We ran HSE06 on lead zinc tungstate in No. 87 (under 6 GPa) and found that its a-axis length is 5.544 Å, its c lattice constant is 8.040 Å, its density is 10.21 g/cc, its ⟨dNN⟩ is 2.060 Å, its shortest W–X distance (X in the first shell) is 1.907 Å and its first-shell W bond distance (max.) is 1.915 Å.
We ran r2SCAN on the hafnium tantalum nickel silicide Hf2TaNiSi4 in No. 25 and found that its a-axis length is 3.770 Å, its lattice parameter b is 6.808 Å, its c lattice constant is 4.822 Å, its density is 9.510 g/cc and its ⟨dNN⟩ is 2.477 Å.
When MgZnSe2 in Fdd2 is calculated with HSE06, the a-axis length is 8.251 Å, the lattice parameter b is 8.249 Å, the c lattice constant is 11.60 Å, the density is 4.166 g/cc and the ⟨dNN⟩ is 2.499 Å.
We ran PBEsol on the Co-Pt-Ni-Al compound CoPtNi2Al4 in No. 99 and found that its a-axis length is 2.882 Å, its c lattice constant is 11.82 Å, its density is 8.107 g/cc and its ⟨dNN⟩ is 2.492 Å.
When NbSn3S5Se3 in No. 8 (under 2 GPa) is calculated with r2SCAN, the a-axis length is 12.72 Å, the lattice parameter b is 7.464 Å, the c lattice constant is 7.309 Å, the density is 4.951 g/cc, the ⟨dNN⟩ is 2.537 Å and the shortest Nb–X distance (X in the first shell) is 2.428 Å.
We ran PBEsol on the calcium copper fluoride CaCuF6 in No. 148 and found that its a-axis length is 5.026 Å, its c lattice constant is 14.18 Å, its density is 3.495 g/cc and its ⟨dNN⟩ is 1.888 Å.
In experiments on PrVO3 (Pm-3m), a = 3.89 Å (diffraction). In experiments on PrVO3 (perovskite, Pnma), the density is 6.759 g/cm³ (from unit-cell volume). We ran PBEsol on PrVO3 in Pm-3m and found that its a-axis length is 3.805 Å, its density is 7.231 g/cc and its ⟨dNN⟩ is 2.060 Å.
When the La-Y-Ir-Zn compound LaYIr2Zn in No. 59 (under 3 GPa) is calculated with r2SCAN, the a-axis length is 5.857 Å, the lattice parameter b is 8.383 Å, the c lattice constant is 8.348 Å, the density is 10.98 g/cc, the ⟨dNN⟩ is 2.712 Å and the shortest Ir–X distance (X in the first shell) is 2.536 Å.
We ran r2SCAN on the Sc-Pt-Ga compound ScPt2Ga7 in No. 139 (under biaxial strain of -1.2% in the (110) plane) and found that its a-axis length is 4.214 Å, its c lattice constant is 19.31 Å, its density is 8.947 g/cc, its ⟨dNN⟩ is 2.596 Å, its shortest Pt–X distance (X in the first shell) is 2.504 Å and its first-shell Pt bond distance (max.) is 2.603 Å.
Measurements on MnTe2 (Pa-3) find a density of 6.15 g/cm³ (from lattice constant). We ran rev-vdW-DF2 on 1T-manganese ditelluride in No. 164 and found that its a-axis length is 3.798 Å, its c lattice constant is 6.021 Å, its density is 6.846 g/cc and its ⟨dNN⟩ is 2.671 Å.
We ran HSE06 on MgCu2SiSSe3 in No. 8 (Cm-type order, 67% pairs of dissimilar atoms) and found that its a-axis length is 7.941 Å, its lattice parameter b is 7.970 Å, its c lattice constant is 6.672 Å, its density is 4.359 g/cc and its ⟨dNN⟩ is 2.283 Å.
When the Fe-Pt-Ni compound FePt2Ni6 in No. 12 is calculated with r2SCAN, the a-axis length is 8.190 Å, the lattice parameter b is 3.596 Å, the c lattice constant is 7.697 Å, the density is 12.39 g/cc, the ⟨dNN⟩ is 2.461 Å and the lattice angle β of the conventional cell is 109.3 deg.
When the manganese mercury oxide Mn4HgO5 in No. 87 (antiferromagnetic order between adjacent (001) planes) is calculated with r2SCAN, the a-axis length is 7.379 Å, the c lattice constant is 4.321 Å, the density is 7.062 g/cc and the ⟨dNN⟩ is 2.081 Å.
When the Co-Pt compound Co4Pt3 in No. 139 is calculated with r2SCAN, the a-axis length is 2.685 Å, the c lattice constant is 25.01 Å, the density is 15.13 g/cc and the ⟨dNN⟩ is 2.522 Å.
We ran r2SCAN on ordered In0.5Al0.5P0.5As0.5 in No. 156 and found that its a-axis length is 4.073 Å, its c lattice constant is 6.749 Å, its density is 4.243 g/cc and its ⟨dNN⟩ is 2.479 Å.
Experiment gives COS (F0_2, R3m) at ambient pressure a = 6.21, c = 5.87 Å (below 135 K). We ran HSE06+D3 on carbon oxysulfide in No. 160 (under 1 GPa) and found that its a-axis length is 6.013 Å, its c lattice constant is 5.739 Å, its density is 1.665 g/cc, its ⟨dNN⟩ is 1.289 Å, its shortest C–X distance (X in the first shell) is 1.161 Å and its first-shell C bond distance (max.) is 1.161 Å.
When the Co-Ni compound Co3Ni in No. 187 (under biaxial strain of +1% in the (0001) plane) is calculated with PBEsol, the a-axis length is 2.487 Å, the c lattice constant is 7.926 Å, the density is 9.212 g/cc, the ⟨dNN⟩ is 2.444 Å, the shortest Ni–X distance (X in the first shell) is 2.454 Å and the first-shell Ni bond distance (max.) is 2.487 Å.
Measurements on GeSe2 (I-42d) at ambient pressure find a = 5.731, c = 9.691 Å (powder X-ray diffraction). Measurements on GeSe2 (amorphous) at ambient pressure find a density of 4.16 g/cm³ (293 K). We ran HSE06 on germanium(IV) selenide in No. 122 (under 6 GPa) and found that its a-axis length is 5.273 Å, its c lattice constant is 9.974 Å, its density is 5.521 g/cc, its ⟨dNN⟩ is 2.338 Å, its shortest Se–X distance (X in the first shell) is 2.338 Å and its first-shell Se bond distance (max.) is 2.338 Å.
We ran PBEsol on Cu2Cr3SbSe8 in No. 166 (parallel spins) and found that its a-axis length is 7.279 Å, its c lattice constant is 18.58 Å, its density is 6.056 g/cc and its ⟨dNN⟩ is 2.429 Å.
In experiments on Pb2O3 (P21/c), the density is 10.05 g/cm³ (298 K). When dilead trioxide in No. 14 is calculated with HSE06, the a-axis length is 7.610 Å, the lattice parameter b is 5.653 Å, the c lattice constant is 7.875 Å, the density is 9.844 g/cc, the ⟨dNN⟩ is 2.168 Å and the lattice angle β of the conventional cell is 112.9 deg.
We ran HSE06 on LaYO2Te in I4mm (-0.8% biaxial strain in the (001) plane) and found that its a-axis length is 3.980 Å, its c lattice constant is 12.90 Å, its density is 6.295 g/cc, its ⟨dNN⟩ is 2.514 Å, its shortest Te–X distance (X in the first shell) is 3.483 Å and its first-shell Te bond distance (max.) is 4.399 Å.
We ran r2SCAN on Ti6CSb in No. 148 and found that its a-axis length is 8.004 Å, its c lattice constant is 7.022 Å, its density is 5.383 g/cc and its ⟨dNN⟩ is 2.186 Å.
We ran r2SCAN on ordered Ru3Al2Si0.5Ge0.5 in No. 12 (ε_[100] = -0.5%, uniaxial) and found that its a-axis length is 8.367 Å, its lattice parameter b is 5.948 Å, its c lattice constant is 6.638 Å, its density is 8.635 g/cc, its ⟨dNN⟩ is 2.538 Å and its shortest Si–X distance (X in the first shell) is 2.511 Å.
When ordered Sn0.25Ge0.75Se0.75Te0.25 in No. 6 (under biaxial strain of -1.2% in the (001) plane) is calculated with r2SCAN+rVV10, the a-axis length is 4.669 Å, the lattice parameter b is 3.902 Å, the c lattice constant is 11.19 Å, the density is 5.714 g/cc, the ⟨dNN⟩ is 2.621 Å and the shortest Sn–X distance (X in the first shell) is 2.800 Å.
When BaMgAu in P-62m (+1.5% uniaxial strain along [11-20]) is calculated with r2SCAN, the a-axis length is 8.245 Å, the c lattice constant is 4.434 Å, the density is 6.740 g/cc, the ⟨dNN⟩ is 3.050 Å, the shortest Mg–X distance (X in the first shell) is 2.828 Å and the first-shell Mg bond distance (max.) is 3.658 Å.
In the lab, VCo3 (Pm-3m) shows a = 3.562 Å (polycrystal, X-ray diffraction). When L12 VCo3 is calculated with r2SCAN, the a-axis length is 3.477 Å, the density is 8.996 g/cc and the ⟨dNN⟩ is 2.459 Å.
When RuCo3GeSi3 in No. 146 (under biaxial strain of -3% in the (0001) plane) is calculated with PBEsol, the a-axis length is 6.162 Å, the c lattice constant is 8.140 Å, the density is 8.092 g/cc, the ⟨dNN⟩ is 2.301 Å, the shortest Co–X distance (X in the first shell) is 2.286 Å and the first-shell Co bond distance (max.) is 2.896 Å.
When ordered Cs0.5Rb0.5Ag3Se2 in No. 8 is calculated with r2SCAN, the a-axis length is 16.69 Å, the lattice parameter b is 4.413 Å, the c lattice constant is 9.145 Å, the density is 6.320 g/cc, the ⟨dNN⟩ is 2.790 Å and the lattice angle β of the conventional cell is 112.8 deg.
Experiment gives KZrS2 (R-3m) a = 3.718, c = 22.2 Å (Ia (α-NaFeO2 type), X-ray powder diffraction). When KZrS2 in R-3m is calculated with r2SCAN, the a-axis length is 3.745 Å, the c lattice constant is 22.25 Å, the density is 3.584 g/cc and the ⟨dNN⟩ is 2.745 Å.
When GaAl4BP6 in No. 8 (ε_[010] = +1%, uniaxial) is calculated with r2SCAN, the a-axis length is 19.54 Å, the lattice parameter b is 3.775 Å, the c lattice constant is 6.179 Å, the density is 2.727 g/cc, the ⟨dNN⟩ is 2.240 Å and the shortest P–X distance (X in the first shell) is 1.992 Å.
We ran PBE+U on the Eu-Os-Fe compound EuOs2Fe10 in No. 71 and found that its a-axis length is 4.688 Å, its lattice parameter b is 8.464 Å and its c lattice constant is 8.790 Å.
We ran HSE06+D3 on the zirconium tin platinum selenide ZrSnPtSe6 in No. 156 (under biaxial strain of +3% in the (0001) plane) and found that its a-axis length is 3.869 Å, its c lattice constant is 17.47 Å, its density is 6.442 g/cc, its ⟨dNN⟩ is 2.651 Å, its shortest Se–X distance (X in the first shell) is 2.535 Å and its first-shell Se bond distance (max.) is 2.716 Å.